Compound; Space group; System; Functional; Remark; Result; observed
In4PAs3; Amm2; -; PET-MAD-S 1.6 (machine-learned potential); -; incompressibility 58 GPa; -
WC-type VN; P-6m2; -; LDA; doubtful: it includes the strain energy of another functional's geometry; energy relative to the P63/mmc phase -75.76 meV/atom; -
HfZr4O10; I4/mmm; -0.75% biaxial strain in the (001) plane; PBEsol; -; "hole effective mass m_h* harmonically averaged over directions 0.728 m₀; E_strain 2.627 meV/atom; mean in-plane stress (negative in compression) -4.805 GPa"; -
MgS3Zn2; Pmm2; -; r2SCAN; -; calculated energy gap 3.0 eV; -
HfPtS4; P2/m; +0.8% uniaxial strain along [001]; rev-vdW-DF2; doubtful; hole effective mass m_h* harmonically averaged over directions 0.614 m₀; -
tetragonal perovskite strontium tin oxide; -; -; PBE0; -; calculated energy gap 4.2 eV; SrSnO3 (Pnma): band gap 3.9 eV (powder, 295 K, UV-Vis-NIR reflectance)
LaNa2O4Y; C2/m; ε_[100] = -2%, uniaxial; PBE; -; "hole effective mass m_h* harmonically averaged over directions 1.506 m₀; E_strain 1.811 meV/atom; uniaxial stress σ (positive in tension) -1.808 GPa"; -
As2Ge2Te5; P-3m1; ε_[11-20] = +1%, uniaxial; LDA; -; V/N 26 Å³ per atom; -
CN2Nb3Ru; I4mm; under 6 GPa pressure; PW91; -; calculated energy gap 0.0 eV; -
CuS2Sn; P4mm; -; rev-vdW-DF2; -; "electronic density of states near the Fermi level (within about 0.2 eV) 0.358 states/eV per atom; mean magnitude of the group velocity on the Fermi surface 5.895 10⁵ m/s"; -
ordered W0.5Mo0.5S0.75Te1.25; Pm; -; r2SCAN+rVV10; -; calculated min. direct gap 0.362 eV; -
MoSeTe; -; two-dimensional (2D) nanosheet, -2.4% in-plane biaxial strain; PBEsol; -; "average distance from each atom to its closest neighbor 2.572 Å; thickness between the outermost atoms 3.538 Å; shortest Se nearest-neighbour distance 2.514 Å; longest Se bond length in the first coordination shell 2.514 Å"; -